Simulation summary

With GFN1-xTB (tight binding), we obtain for trigonal GeSi5 [No. 156] (0.5 GPa) a calculated smallest direct gap of 1.131 eV.

With HSE06, we obtain for triclinic Ag2AcBSe3S [No. 1] a calculated smallest direct gap of 1.176 eV.

With HSE06, we obtain for trigonal Zn3HgMg2Se6 [No. 156] a calculated smallest direct gap of 1.420 eV and a hole mass (harmonic mean over directions) of 0.392 m_e.

With PBEsol, we obtain for orthorhombic Ta2AlScO8 [No. 65] a calculated smallest direct gap of 2.272 eV.

With r2SCAN+D3(BJ), we obtain for rhombohedral WSTe [No. 160] (4.5 GPa) a calculated smallest direct gap of 1.602 eV.

With DSH+SOC, we obtain for tetragonal Lu2Ba2O5 [No. 123] (12 GPa) a calculated smallest direct gap of 4.804 eV.

Calculations on BiAsO4 [I41/a] (-1% biaxial strain in the (110) plane) with vdW-DF3-opt2 yield a calculated smallest direct gap of 3.147 eV.

Calculations on monoclinic SnLi2Cs2O4 [No. 12] with DD-r2SCANH yield a calculated smallest direct gap of 5.798 eV.

With HISS+SOC, we obtain for 8H-ZnS a calculated smallest direct gap of 3.908 eV. In experiments on it, the band gap is 3.83 eV (8H).

With HSE06, we obtain for orthorhombic ZrCd2O4 [No. 74] a calculated smallest direct gap of 3.421 eV.

With r2SCAN+D3(BJ)-ATM, we obtain for monoclinic SnHfS2Se2 [No. 8] (remark: doubtful: the gap is so narrow that the bands may be crossed or inverted) a calculated smallest direct gap of 0.641 eV.

With HSE03, we obtain for SiGe [R-3m] a calculated smallest direct gap of 1.139 eV.

Calculations on tetragonal Al3BN2P2 [No. 115] (12 GPa) with rMGGAC yield a calculated smallest direct gap of 0.903 eV.

With HISS, we obtain for MgZn2SSe2 [Cmc21] a calculated smallest direct gap of 3.620 eV and a hole mass (harmonic mean over directions) of 0.468 m_e.

With HSEsol, we obtain for trigonal B2NP [No. 156] (+1% (10-10) biaxial strain) a calculated smallest direct gap of 1.706 eV, an energy relative to the unstrained cell of 3.305 meV/atom and a mean in-plane stress, positive in tension of 6.183 GPa.

Calculations on monoclinic Zn2SrRbKSe4 [No. 8] with TASK yield a calculated smallest direct gap of 3.442 eV.

With r²SCAN, we obtain for monoclinic MoMgO4 [No. 15] a calculated smallest direct gap of 3.366 eV. In the lab, MoMgO4 (C2/m) shows an optical gap of 4.97 eV (the energy at which the edge's Urbach tails converge, from 100 to 500 K, by optical absorption, on a single crystal).

With PBEsol, we obtain for monoclinic GaIn3P3As [No. 6] (6 GPa) a calculated smallest direct gap of 0.792 eV.

Calculations on orthorhombic BiCuSrS3 [No. 63] with HSE06 yield a calculated smallest direct gap of 2.432 eV.

With r²SCAN, we obtain for Ca2GaNbO6 [I4/m] a calculated smallest direct gap of 4.191 eV.

With M06-SX, we obtain for Y2PbSnO6 [R-3] a calculated smallest direct gap of 4.651 eV.

With HSE06, we obtain for ZnGeN2 [P63/mmc] (remark: doubtful) a calculated smallest direct gap of 0.575 eV. Experimentally, ZnGeN2 (Pna21) has a band gap of 3.2 eV (powder, diffuse reflectance at room temperature).

With HSE06, we obtain for monoclinic ScYO4 [No. 8] (+2% (010) biaxial strain) a calculated smallest direct gap of 5.460 eV.

With LDA, we obtain for triclinic Nb2O2IBr3 [No. 1] (remark: doubtful) a calculated smallest direct gap of 0.627 eV.

Calculations on Cd3Hg2Zn3S8 [P3m1] (at 3 GPa) with RS-DDH yield a calculated smallest direct gap of 1.789 eV.

With r2SCANh, we obtain for monoclinic CdLiRbO2 [No. 12] (+1% (001) biaxial strain) a calculated smallest direct gap of 2.473 eV.

Calculations on trigonal Sn2ZrS2Se4 [No. 164] with HSE06 yield a calculated smallest direct gap of 1.582 eV.

With PBEsol, we obtain for tetragonal VNa2KO4 [No. 121] a calculated smallest direct gap of 3.851 eV.

With AM05, we obtain for ScNiAs [F-43m] (-1% biaxial strain in the (001) plane) a calculated smallest direct gap of 1.320 eV.

Calculations on MgHg2Se2Te [Imm2] with HSE06 yield a calculated smallest direct gap of 0.870 eV.

Calculations on tetragonal Ga2GeTe [No. 122] with CAM-B3LYP yield a calculated smallest direct gap of 3.085 eV.

Calculations on orthorhombic Y2O3 [No. 60] with DD-r2SCANH yield a calculated smallest direct gap of 7.135 eV. Measurements on Y2O3 (cubic, Ia-3) find a band gap of 5.6 eV.